DFT results

HSE06+D3(BJ) run on C4H4I2ZnN2 (space group #15), fixed C4H4I2HgN2 cell finished: theoretical smallest direct gap = 2.730 eV
r2SCAN+D3(BJ) run on C4H15B11Br6Sn (space group #2) finished: electron effective mass = 0.96 electron masses
HLE17 run on CdAg2CsF5 (space group #71) finished: electron effective mass = 0.54 electron masses
HSE06+D3(BJ) run on Ag2Te3 (space group #166) finished: formation energy = 0.0 eV per atom
SCAN0 run on Al4In2P3Sb3 (space group #156), biaxial ε∥ = -1%, (0001) plane finished: theoretical smallest direct gap = 1.073 eV
vdW-DF2 run on Ca3GeO5 (space group P-43m), -1.5% biaxial strain in the (001) plane, other dimensions held finished: energy relative to the unstrained cell = 4.492 meV/atom, mean in-plane stress, positive in tension = -3.162 GPa
WC run on TcK2FCl5 (space group #107) (remark: doubtful: it includes the strain energy of another functional's geometry) finished: formation energy = -1.6 eV per atom
hybrid DFT (HSE06) run on Y2FeCoGe4 (space group C2), +1.5% biaxial strain in the (001) plane finished: theoretical band gap = 0.0 eV
MACE-MPA-0 (machine-learned potential) run on InLu3Mg2 (space group #65) finished: formation energy = -0.2 eV per atom
v2-sregTM run on ScGe2 (space group Cmcm), +1.12% shear strain between [100] and [001] finished: density of states within about 0.2 eV of the Fermi level = 0.394 states/eV per atom
PBEsol+D3(BJ) run on anti-ReO3 tricopper nitride finished: longitudinal speed of sound in a polycrystal = 5.595 km/s, transverse speed of sound in a polycrystal = 2.636 km/s, elastic Debye temperature = 375.3 K
GFN1-xTB (tight binding) run on CdCu7 (space group #225) finished: shear modulus (Hill average) = 14.23 GPa, Young's modulus (Hill average) = 39.92 GPa, elastic constant C11 = 79.06 GPa, elastic constant C12 = 62.83 GPa, elastic constant C44 = 20.73 GPa, Poisson's ratio (Hill average) = 0.403
r2SCAN+rVV10 run on HfTaSe3Te (space group P3m1) finished: bulk modulus = 36 GPa
DFT-PBEsol run on Ag7Cu (space group R-3m), -2% biaxial strain in the (0001) plane finished: density of states within about 0.2 eV of the Fermi level = 0.260 states/eV per atom, mean in-plane stress, positive in tension = -4.692 GPa
DFT (LDA) run on AlGa2P3 (space group #8) finished: hole mass (harmonic mean over directions) = 0.237 m_e
DFT (r2SCAN) run on Ti2ZrBa3O9 (space group #38), external pressure of 6 GPa finished: longest distance from Zr to its first shell of neighbours = 2.090 Å, change in volume = -3.197 %
DFT (r2SCAN) run on Au3Ni4 (space group C2/m), no spin finished: lattice constant a = 8.135 Å, lattice constant b = 3.888 Å, lattice constant c = 6.099 Å, density = 14.51 g/cm³, mean distance to the nearest neighbour = 2.540 Å
DFT-PBEsol run on Ru2TaP2 (space group #164) finished: volume = 15 Å³ per atom
SCAN+rVV10 run on Sn3V2S6Se4 (space group #156), +3% strain applied along the [11-20] axis finished: spin polarisation near the Fermi level = 59.32 %, largest spin moment on one atom = 1.394 μB
DFT-PBEsol run on V2Ni4Ge5 (space group #72), +1% strain applied along the [100] axis finished: theoretical band gap = 0.0 eV
DFT (LDA) run on HfZr2Ni4As4 (space group Pm) finished: density of states within about 0.4 eV of the Fermi level = 0.407 states/eV per atom
CHGNet 0.3.0 (machine-learned potential) run on CuSrSeF (space group #129) finished: volume = 19 Å³ per atom; vs lab value: volume = 18.25 Å³/atom (diffraction)
AM05 run on Sn3Ni3Au (space group #8) (remark: doubtful: it includes the strain energy of another functional's geometry) finished: formation energy = -0.2 eV per atom
DFT-PBEsol run on GaIn3AsSb3 (space group #160) finished: elastic constant C44 = 20.76 GPa, Poisson's ratio (Hill average) = 0.291, Vickers hardness (empirical estimate) = 3.438 GPa, longitudinal speed of sound in a polycrystal = 3.707 km/s, transverse speed of sound in a polycrystal = 2.011 km/s, elastic Debye temperature = 211.5 K
DFT (r2SCAN) run on SrBaSi4 (space group #191), fixed BaCaSi4 cell finished: mean distance to the nearest neighbour = 2.678 Å, mean distance from the Sr site to its 12 nearest neighbours = 3.256 Å
mTASK run on GaAl2BSb4 (space group Imm2) finished: density of states within about 0.2 eV of the Fermi level = 0.345 states/eV per atom
r2SCAN+D3(BJ) run on indium selenochloride (space group #156) finished: volume = 27 Å³ per atom
hybrid DFT (HSE06) run on La4SbP2Se (space group #10) finished: formation energy = -1.9 eV per atom
MS2 run on MoWSSe3 (space group #11), external pressure of 1.5 GPa finished: theoretical band gap = 0.9 eV
r2SCAN+rVV10 run on MnSbS2Br (space group #12), biaxial ε∥ = -3%, (001) plane finished: theoretical band gap = 1.4 eV
DSH run on AlLuZnS4 (space group #82) finished: theoretical band gap = 4.4 eV
PBEsol+SOC run on CoLiCs2F6 (space group #164) finished: largest spin moment on one atom = 3.045 μB, largest orbital moment on one atom, in size = 0.384 μB